First-principles data

When CuAu-ordered Ga0.5Al0.5As (P-4m2, tetragonal) is calculated with PET-OMat-S (machine-learned potential), the cell volume per atom is 23.7 Å^3/atom.
When Ag (Fm-3m) is measured, the volume is 17.06 Å³/atom (diffraction). When Ag (Fm-3m) is calculated with CHGNet 0.3.0 (machine-learned potential), the cell volume per atom is 18.0 Å^3/atom.
Experiment gives unstrained Rb (Im-3m) a volume of 88.14 Å³/atom (77 K, diffraction). When bcc elemental rubidium (-0.8% biaxial strain in the (001) plane) is calculated with LDA (remark: doubtful: the k-mesh, or the interpolation on it, may be too coarse), the cell volume per atom is 78.5 Å^3/atom.
As measured, unstrained ZnS (F-43m) has a volume of 19.78 Å³/atom (diffraction). When cubic zinc(II) sulfide (+1.5% uniaxial strain along [111]) is calculated with GGA-PBE, the cell volume per atom is 20.4 Å^3/atom.
We ran GGA-PBE on SrRh2P2 (I4/mmm) and found that its cell volume per atom is 18.8 Å^3/atom.
We ran LDA on GeSi4Sn (I-4m2, tetragonal) (+1.5% biaxial strain in the (001) plane) and found that its cell volume per atom is 22.3 Å^3/atom.
When AgAl (R-3m) is measured, the volume is 17.18 Å³/atom (diffraction). When AgAl (I41/amd) is calculated with r²SCAN, the cell volume per atom is 16.5 Å^3/atom.
In experiments on unstrained Ti (P63/mmc), the volume is 17.64 Å³/atom (diffraction). When omega-titanium (-1% uniaxial strain along [1-100]) is calculated with GGA-PBEsol, the cell volume per atom is 16.4 Å^3/atom.
As measured, CdTe (F-43m) at ambient pressure has a volume of 34.01 Å³/atom (diffraction). We ran PET-MAD-S 1.6+D3(BJ) (machine-learned potential) on zinc-blende CdTe (F-43m) (at 2 GPa) and found that its cell volume per atom is 33.0 Å^3/atom.
When AlB2 (P6/mmm) is calculated with SevenNet-0 (machine-learned potential), the cell volume per atom is 8.6 Å^3/atom.
We ran GFN1-xTB (tight binding) on ordered In0.5Al0.5P (P-4m2, tetragonal) (-3.6% uniaxial strain along [100]) and found that its cell volume per atom is 23.4 Å^3/atom.
We ran PET-OMAD-S (machine-learned potential) on ordered Rb0.75Na0.25Br (Pm-3m, cubic) and found that its cell volume per atom is 37.4 Å^3/atom.
Experiment gives unstrained AuZn (Pm-3m) a volume of 15.48 Å³/atom (diffraction). When β′-AuZn (+0.5% uniaxial strain along [111]) is calculated with GGA-PBE, the cell volume per atom is 16.3 Å^3/atom.
When β-MgPd3 (Pm-3m, cubic) is calculated with r²SCAN, the cell volume per atom is 15.2 Å^3/atom.
In experiments on ZrNiSn (F-43m), the volume is 18.91 Å³/atom (diffraction). We ran GGA-PBEsol on half-Heusler zirconium nickel stannide and found that its cell volume per atom is 18.6 Å^3/atom.
As measured, Rb3AuO (Pm-3m) has a volume of 33.29 Å³/atom (diffraction). When cubic antiperovskite rubidium auride oxide is calculated with r²SCAN, the cell volume per atom is 33.6 Å^3/atom.
In the lab, LiTiS2 (P-3m1) shows a volume of 16.03 Å³/atom (diffraction). We ran PET-MAD-S 1.6 (machine-learned potential) on 1T-lithium titanium disulfide and found that its cell volume per atom is 15.8 Å^3/atom.
When CMoTi (P3m1, trigonal) is calculated with GGA-PBEsol, the cell volume per atom is 12.3 Å^3/atom.
When YPO4 (I41/amd) is measured, the volume is 11.94 Å³/atom (diffraction). We ran GGA-PBE on xenotime yttrium orthophosphate and found that its cell volume per atom is 12.3 Å^3/atom.
When AlVC2 (R-3m) is calculated with GGA-PBE, the cell volume per atom is 9.3 Å^3/atom.
Experimentally, BaMoO4 (I41/a) has a volume of 16.67 Å³/atom (298 K, diffraction). We ran GGA-PBEsol on scheelite-type barium molybdate(VI) (I4_1/a, tetragonal) and found that its cell volume per atom is 16.3 Å^3/atom.
We ran GFN1-xTB (tight binding) on CuAg3I4 (P-43m) and found that its cell volume per atom is 34.3 Å^3/atom.
In experiments on KTaO3 (Pm-3m), the volume is 12.69 Å³/atom (298 K, diffraction). We ran PET-OMAD-S (machine-learned potential) on KTaO3 (Pm-3m) and found that its cell volume per atom is 12.7 Å^3/atom.
We ran AM05 on rock salt tin monoarsenide and found that its cell volume per atom is 23.3 Å^3/atom.
We ran MACE-MPA-0 (machine-learned potential) on MoRuTaW (F-43m, cubic) and found that its cell volume per atom is 15.9 Å^3/atom.
We ran MACE-MPA-0 (machine-learned potential) on ordered RuGe0.5Si0.5 (P4/mmm, tetragonal) and found that its cell volume per atom is 13.2 Å^3/atom.
In experiments on CaCN2 (R-3m), the volume is 14.54 Å³/atom (diffraction). We ran GGA-PBE on calcium carbodiimide (R-3m, rhombohedral) and found that its cell volume per atom is 14.9 Å^3/atom.
In experiments on ZrIr3 (Pm-3m), the volume is 15.33 Å³/atom (diffraction). When L12 ZrIr3 (Pm-3m) is calculated with GGA-PBEsol, the cell volume per atom is 15.2 Å^3/atom.
When ScPb3S4 (Pm-3m) is calculated with LDA, the cell volume per atom is 23.1 Å^3/atom.
When C2SiZr (P3m1, trigonal) is calculated with PET-OMat-S (machine-learned potential), the cell volume per atom is 13.6 Å^3/atom.
When L12 scandium trialuminide (Pm-3m, cubic) (at 5 GPa) is calculated with r²SCAN, the cell volume per atom is 16.3 Å^3/atom.
We ran GGA-PBEsol on ordered RbBr0.75Cl0.25 (Pm-3m, cubic) and found that its cell volume per atom is 39.0 Å^3/atom.